Calculated properties

Calculations on Fe₃TlSe₃ [P6₃/m] (in the ferromagnetic phase) with DFT-PBE yield a magnetic moment of 0.87 μB per atom. In experiments on GdZn (CsCl type, Pm-3m) at ambient pressure, the saturation moment per atom is 3.35 μB. With DFT (LDA), we obtain for GdZn [Pm-3m] (at 4 GPa) a magnetic moment of 3.65 μB per atom. With DFT-PBE, we obtain for CaCdNi₄O₈ [F4̄3m] a magnetic moment of 0.29 μB per atom. Measurements on MnSb (P63/mmc) find a saturation moment per atom of 1.75 μB (0 K). With DFT-r2SCAN, we obtain for hexagonal manganese monoantimonide (remark: not the ground state) a magnetic moment of 0.00 μB per atom. Calculations on Mn₃Al [I4/mmm] (under biaxial strain of -1% in the (001) plane) with optB86b-vdW yield a magnetic moment of 0.37 μB per atom. With DFT-PBE, we obtain for Ru3CoNi8 [Pmmm] a magnetic moment of 0.34 μB per atom. With DFT-PBE, we obtain for RhNi₂ [P3̄m1] a magnetic moment of 0.65 μB per atom. Calculations on a 2D sheet of RuFeBr₆ (under an in-plane biaxial strain of -0.8%) with DFT-HSE06 (remark: doubtful) yield a magnetic moment of 0.50 μB per atom. Calculations on Ti₄CrAlN₂ [P6̄m2] (-0.5% strain applied along the [0001] axis) with DFT-r2SCAN yield a magnetic moment of 0.35 μB per atom. Experiment gives Ni2MnGa (Fm-3m) a saturation moment per atom of 1.04 μB. With DFT-PBE, we obtain for Ni₂MnGa [Fm3̄m] a magnetic moment of 1.03 μB per atom. With DFT-PBE, we obtain for VCo₃N [Pm3̄m] (+1.5% biaxial (001) strain at constant perpendicular cell length) a magnetic moment of 0.98 μB per atom. With DFT-PBE, we obtain for YFe3GaBi [P-6m2] (on the lattice of YRu3GaBi) (remark: doubtful) a magnetic moment of 1.12 μB per atom. When unstrained SrRuO3 (orthorhombic perovskite, Pnma) is measured, the saturation moment per atom is 0.32 μB (single crystal, magnetization). Calculations on orthorhombic perovskite monostrontium ruthenate (shear strain of +1.5% between the [010] and [001] directions) with DFT-PBEsol yield a magnetic moment of 0.38 μB per atom. With DFT (LDA), we obtain for a 2D sheet of FeAlO₂Cl₂ (remark: not the ground state) a magnetic moment of 0.60 μB per atom. Calculations on VMn₂AlO₆ [R3] with DFT-HSE06 (remark: not the ground state) yield a magnetic moment of 1.00 μB per atom. With DFT-PBE, we obtain for BiNiO3 [R3c] (+1.5% biaxial strain in the (11-20) plane) a magnetic moment of 0.17 μB per atom. Calculations on RuCo₃Si₄ [R3] (under biaxial strain of +1% in the (0001) plane) with r2SCAN+rVV10 yield a magnetic moment of 0.18 μB per atom. Calculations on TiNbO₄ [P4̄m2] with DFT-PBEsol yield a magnetic moment of 0.15 μB per atom. Calculations on Pd₂NiSn₂ [I4₁/amd] with DFT-PBE yield a magnetic moment of 0.00 μB per atom. With PBE+U, we obtain for Fe4Mn3SnO12 [C2/m] a magnetic moment of 0.16 μB per atom. Calculations on LiMnSnO₄ [Pmc2₁] (in the ferromagnetic phase) with HSE03 yield a magnetic moment of 0.57 μB per atom. Calculations on Sr₂TiMnS₆ [Fm3̄m] with DFT-PBE yield a magnetic moment of 0.30 μB per atom. Calculations on TiAu₂ [I4/mmm] with DFT-PBEsol yield a magnetic moment of 0.10 μB per atom. Calculations on Fe₂CoPd₂Ni₃ [Pmm2] with DFT-r2SCAN yield a magnetic moment of 1.39 μB per atom.